Compound & Space group & System & Method & Remark & Result & measured \\
\hline
Zr$_2$CSn MAX phase & #194 & (11$\bar{2}$0) facet, 6.7 Å thick & r²SCAN & - & electronic density of states near the Fermi level (within about 0.2 eV) 0.600 states/eV per atom & - \\
chalcopyrite CuAlS$_2$ & - & (110) facet, 9.4 Å thick & HSE06 & - & ionization potential 6.44 eV & - \\
ordered Al$_{0.75}$In$_{0.25}$P & #215 & - & r²SCAN & - & bulk modulus B 85 GPa & - \\
CeB6 & Pm-3m & La substituting for Ce, 1 in 4 & r²SCAN+rVV10 & doubtful & electronic density of states near the Fermi level (within about 0.4 eV) 0.569 states/eV per atom; spin polarisation of the electronic states near the Fermi level 63.90 %; total magnetic moment per cell 1.811 μ_B; largest atomic spin magnetic moment 0.579 μ_B & - \\
TiGeSi & Fdd2 & (100) surface, 3.7 Å film & LDA & - & work function φ 4.07 eV & - \\
rock salt PbTe & - & (001) facet, 13.1 Å thick & LDA & - & ionization potential 4.99 eV & PbTe (Fm-3m): ionisation energy = 5 eV (photoemission threshold) \\
GaVC2 & P6_3mc, No. 186 & - & GGA-PBEsol & - & bulk modulus B 172 GPa & - \\
C15 ZrV$_2$ & - & Hf$_\text{Zr}$, 1-in-8 replacement & rev-vdW-DF2 & doubtful: it includes the strain energy of another functional's geometry & energy of substitution -0.06 eV & - \\
ordered Mg$_{0.25}$Cd$_{0.75}$S$_{0.5}$Se$_{0.5}$ & #8 & (010) facet, 6.3 Å thick & GGA-PBE & - & calculated smallest direct gap 1.971 eV & - \\
In4TeSe2S & P3m1 & P substituting for S, 1 in 4 & PET-OMat-S+D3(BJ) (machine-learned potential) & - & energy of substitution 1.48 eV & - \\
rosiaite-type CaSb$_2$O$_6$ & - & - & PBE+D3(BJ) & doubtful: it includes the strain energy of another functional's geometry & ΔE$_f$ -1.74 eV per atom & - \\
MnFePBr & #25 & free-standing 2D crystal, 4 ML & r²SCAN+rVV10 & doubtful & work function φ 5.50 eV & - \\
MgCd$_2$PAs & #156 & neutral Va$_\text{Mg}$, pure-element reservoirs, 30-atom supercell & WC & doubtful: it includes the strain energy of another functional's geometry & energy of formation 2.25 eV & - \\
ordered Ta$_{0.5}$Nb$_{0.5}$As$_{0.5}$P$_{0.5}$ & #44 & (010) facet, 10.2 Å thick & LDA & - & electronic density of states near the Fermi level (within about 0.2 eV) 0.568 states/eV per atom & - \\
CsCl-type MgRh & #221 & (110) facet, 13.1 Å thick & GGA-PBEsol & - & surface energy σ 1.72 J/m^2 & - \\
Bi$_3$SbTe$_6$ & #8 & - & r²SCAN+D3(BJ) & - & electron effective mass 0.12 mₑ & - \\
Cs$_2$SiCl$_2$F$_4$ & #139 & - & HSE06@PBE & - & calculated band gap 6.99 eV & - \\
ordered Sc$_{0.25}$In$_{0.25}$Al$_{0.5}$N & #82 & Cd$_\text{Al}$ (site 1 of 2), 25% Cd doping, -1% biaxial strain in the (001) plane & GGA-PBE & - & calculated largest E$_g$ near the Fermi energy 1.691 eV; calculated HOMO-LUMO gap 0.000 eV & - \\
ordered Sn$_{0.5}$Ge$_{0.25}$Si$_{0.25}$ & #160 & (11$\bar{2}$0) facet, H-terminated 6.4 Å slab & PBE+D3 & - & electron affinity 3.35 eV & - \\
Sn3N4 & I41/amd & In substituting for Sn (6-fold site), 1 in 12 & r²SCAN & - & calculated largest E$_g$ near the Fermi energy 0.404 eV; calculated HOMO-LUMO gap 0.000 eV & undoped Sn3N4 (Fd-3m): band gap = 1.6 eV (powder, soft X-ray absorption and emission spectroscopy) \\
Ga$_3$P$_2$As & #44 & (010) facet, 11.8 Å thick & revPBE & - & ionization potential 4.98 eV & - \\
BiTaO4 & I41/amd & (110) surface, 8.0 Å film & GGA-PBE & - & electron affinity 4.37 eV & - \\
beta-brass (CuZn) & - & - & GGA-PBEsol & - & V/N 12.4 Å^3/atom & volume = 12.77 Å³/atom (diffraction) \\
Te$_2$GeO$_6$ & #14 & - & GGA-PBEsol & - & V/N 14.8 Å^3/atom & volume = 14.81 Å³/atom (293 K, diffraction) \\
GaAlPSb & P3m1 & (11-20) surface, 6.1 Å film & HSE06 & - & calculated smallest direct gap 1.427 eV & - \\
ordered Ga$_{1.5}$Al$_{0.5}$AsBi & #8 & (010) facet, 4.3 Å thick & GGA-PBE & - & mean nearest-neighbour distance 2.528 Å; film thickness (nucleus to nucleus) 3.260 Å; shortest interatomic distance 2.447 Å & - \\
Bi$_2$InSbTe$_6$ & #8 & - & PBE+D3(BJ) & - & V/N 32.4 Å^3/atom & - \\
Na4SiO4 & P-1 & neutral Na vacancy (site 1 of 4), 36-atom cell & PBE+D3 & - & total magnetic moment per cell 1 μ_B; largest atomic spin magnetic moment 0.085 μ_B & - \\
TaVN & #129 & neutral vanadium antisite on the tantalum site, pure-element reservoirs, 24-atom supercell & r²SCAN & - & energy of formation 0.32 eV & - \\
InGa$_5$Te$_6$ & #8 & - & LDA & - & calculated smallest direct gap 0.366 eV & - \\
ordered PbS$_{0.25}$Se$_{0.75}$ & #123 & neutral Va$_\text{S}$, 32-atom supercell & GGA-PBEsol & - & calculated HOMO-LUMO gap 0.000 eV & - \\
Zn2SeTe & P3m1 & (11-20) surface, 4.2 Å film & r²SCAN & - & mean nearest-neighbour distance 2.424 Å; film thickness (nucleus to nucleus) 2.759 Å; shortest interatomic distance 2.373 Å & - \\